Calculated properties

RbCN4HO [P-1], P substituting for C, 1 in 6
functional: r²SCAN50
remark: doubtful
calculated widest gap in the density of states around EF: 5.482 eV

Ga3AlB4N8 [Cm], neutral v_Ga (site 1 of 2), supercell of 32 atoms
functional: rVV10
remark: doubtful: the moment doesn't fit the electron count, so bands are partly filled on this k-mesh
calculated widest gap in the density of states around EF: 1.260 eV
calculated HOMO-LUMO gap: 0.000 eV

Na2ScSbTe4 [P2/m], Pb_Sb, site fraction 1/4
functional: DFT-HSE06
calculated widest gap in the density of states around EF: 1.456 eV
calculated HOMO-LUMO gap: 0.000 eV

Ga3Al2BAs6 [P3m1]
functional: DFT (LDA)
calculated widest gap in the density of states around EF: 0.219 eV
calculated HOMO-LUMO gap: 0.219 eV

Mo2S3Se [Pmc21], neutral Se-on-S antisite (site 2 of 3), 24-atom cell
functional: rVV10
calculated widest gap in the density of states around EF: 0.762 eV
calculated HOMO-LUMO gap: 0.762 eV
measured: Mo2S3Se (alloy, P63/mmc): optical gap 1.79 eV (1 layer, photoluminescence)

Ge7S2Se2Te3 [Cm], neutral Ge_Te (site 2 of 3), supercell of 56 atoms
functional: DFT-HSE06
calculated widest gap in the density of states around EF: 0.249 eV
calculated HOMO-LUMO gap: 0.000 eV

RbBrCl2 [R-3m]
functional: GW (G0W0@PBEsol)
calculated widest gap in the density of states around EF: 4.906 eV
calculated HOMO-LUMO gap: 4.906 eV

Na2ScCrSe4 [P2/m]
functional: DFT-HSE06
calculated widest gap in the density of states around EF: 1.283 eV
calculated HOMO-LUMO gap: 1.283 eV
maximum local spin moment: 3.182 Bohr magnetons